Computed values

Task: estimate the hybrid DFT (HSE06) result for Ni3Ir3Ge2Si2 [Cm].
Answer: calculated band gap 0.00 eV

Q: What does DSH give for ZrYNO2 [I2_12_12_1]?
A: The calculated band gap is 3.93 eV.

Q: What does HSEsol give for MnP-type NiSi [Pnma]?
A: The calculated band gap is 0.00 eV.
Experiment gives it a band gap of 0 eV (a metal, no gap).

Q: What does DFT (PBEsol) give for Au2TlPO4 [I-42m] (in the unit cell of KAu2PO4)?
A: The calculated band gap is 0.39 eV.